## Li₁₇CoO₁₈ (C2, no. 5), middle pair
Hartree-Fock results
remark: doubtful: it includes the strain energy of another functional's geometry
interaction energy of the pair (negative for attraction): -8.225 eV

## TaW2Mo (Fm-3m), (110) surface, 9.0 Å film
r²SCAN results
remark: doubtful
density of states within about 0.2 eV of the Fermi level: 0.642 states/eV per atom

## Hg₂ZnO₃ (Cmc2₁, no. 36), (100)-oriented surface, 10.5 Å film
r²SCAN results
electron affinity: 4.71 eV

## H6AlO4Br (C2/c), S substituting for Br, 1 in 4
BEEF-vdW results
net spin moment of the cell: 1 μB
largest spin moment on one atom: 0.529 μB

## orthorhombic perovskite YInO₃
MACE-MPA-0 (machine-learned potential) results
volume: 13.4 Å³ per atom
lab value: YInO3 (P63cm): volume 13.86 Å³/atom (diffraction)

## SnO₂ (Fd-3m, no. 227), (001)-oriented surface, 9.0 Å film
r²SCAN results
ionization potential: 6.52 eV
lab value: SnO2 (rutile, P42/mnm): ionisation energy 8.5 eV

## Ga4NAs3 (Amm2), neutral N vacancy, 32-atom cell, from the pure elements
LDA results
remark: doubtful: it includes the strain energy of another functional's geometry
defect formation energy: 1.54 eV

## Mn2Zn5Ga (Pbam), In substituting for Ga, 1 in 4
HISS results
density of states within about 0.4 eV of the Fermi level: 0.289 states/eV per atom
spin polarisation near the Fermi level: -33.78 %
net spin moment of the cell: 27.85 μB
largest spin moment on one atom: 3.998 μB

## CsCeS2 (R-3m), (11-20) surface, 4.2 Å film
rMS-RPBEl results
net moment: 0.25 μB per atom

## Ti₂CoGa₃ (P6₃/mmc, no. 194)
GGA-PBEsol results
density of states within about 0.4 eV of the Fermi level: 0.842 states/eV per atom
spin polarisation near the Fermi level: 3.78 %
shear modulus (Hill average): 96.64 GPa
Young's modulus (Hill average): 238.3 GPa
elastic constant C11: 260.2 GPa
elastic constant C12: 84.36 GPa

## MgCd₂Zn₄Te₇ (R3m, no. 160), neutral magnesium self-interstitial, 42-atom cell, from the pure elements
LDA results
remark: doubtful: it includes the strain energy of another functional's geometry
defect formation energy: 0.52 eV

## L12 TiAl₃, silver atom occupying a titanium lattice site, 1 in 8
LDA results
density of states within about 0.4 eV of the Fermi level: 0.505 states/eV per atom